{"formula": "Sc2AgAl", "sg": "P4/mmm", "xc": "PET-OMat-S (machine-learned potential)", "volume [Å³ per atom]": 19.9}
{"formula": "alpha-O", "sg": "C2/m", "case": "at 4.5 GPa", "xc": "sX-LDA", "volume [Å³ per atom]": 11.5}
{"formula": "YSI", "sg": "R-3m", "xc": "rev-vdW-DF2", "volume [Å³ per atom]": 31.1}
{"formula": "BaPtAs2", "sg": "Cmcm", "xc": "HSE06", "volume [Å³ per atom]": 23.2}
{"formula": "In2CaO4", "sg": "Fd-3m", "xc": "SevenNet-l3i5+D3(BJ) (machine-learned potential)", "volume [Å³ per atom]": 14.5}
{"formula": "Rh2Ba2Si3Ge3", "sg": "C2", "case": "-2.25% uniaxial strain along [001]", "xc": "PET-OMAD-S (machine-learned potential)", "volume [Å³ per atom]": 19.6}
{"formula": "InP2O4Br", "sg": "P4/mmm", "xc": "LDA", "volume [Å³ per atom]": 12.5}
{"formula": "ordered Sn0.25Si0.75", "sg": "P-4m2", "xc": "GFN1-xTB (tight binding)", "volume [Å³ per atom]": 24.1}
{"formula": "In2SnGeN4", "sg": "I-42m", "xc": "AM05", "volume [Å³ per atom]": 15.4}
{"formula": "zinc-blende GaN", "sg": "F-43m", "case": "+2.25% uniaxial strain along [111]", "xc": "PBEsol", "volume [Å³ per atom]": 11.5, "expt.": "unstrained GaN (P63mc): volume = 11.52 Å³/atom (diffraction)"}
{"formula": "SnY", "sg": "Cmcm", "xc": "LDA", "volume [Å³ per atom]": 25.7}
{"formula": "Pt5Ta", "sg": "C2/m", "case": "-3% biaxial strain in the (001) plane", "xc": "r2SCAN", "volume [Å³ per atom]": 15.2}
{"formula": "L21 AlCo2Mn", "xc": "HSE06", "remark": "doubtful", "volume [Å³ per atom]": 13.4}
{"formula": "ordered Rb2Se0.5Te0.5", "sg": "R-3m", "xc": "mBEEF", "volume [Å³ per atom]": 48.4}
{"formula": "In3AlP3Sb", "sg": "Pm", "case": "-2.4% uniaxial strain along [100]", "xc": "r2SCAN+SOC", "volume [Å³ per atom]": 26.2}
{"formula": "Zn2SrO3", "sg": "Cmmm", "xc": "r2SCAN", "volume [Å³ per atom]": 13.9}
{"formula": "RhLiCs2F6", "sg": "P-3m1", "xc": "LDA", "volume [Å³ per atom]": 15.6}
{"formula": "Cu3Pt2Co", "sg": "Cmcm", "xc": "r2SCAN", "remark": "doubtful", "volume [Å³ per atom]": 13.0}
{"formula": "AgLiSe", "sg": "Pmn2_1", "xc": "LDA", "volume [Å³ per atom]": 18.7}
{"formula": "Sr2GeTe2F2", "sg": "P-4m2", "xc": "PBEsol+SOC", "volume [Å³ per atom]": 25.4}
{"formula": "RhVNb2", "sg": "P4/mmm", "case": "+4.5% biaxial strain in the (001) plane", "xc": "SG4", "volume [Å³ per atom]": 16.1}
{"formula": "ScGe2", "sg": "Cmcm", "case": "+3.6% uniaxial strain along [001]", "xc": "PET-OMAD-S (machine-learned potential)", "volume [Å³ per atom]": 18.0}
{"formula": "TiBaSe3", "sg": "P4mm", "xc": "WC", "volume [Å³ per atom]": 25.1}
{"formula": "MgBe3O4", "sg": "Cm", "xc": "PBEsol", "volume [Å³ per atom]": 8.1}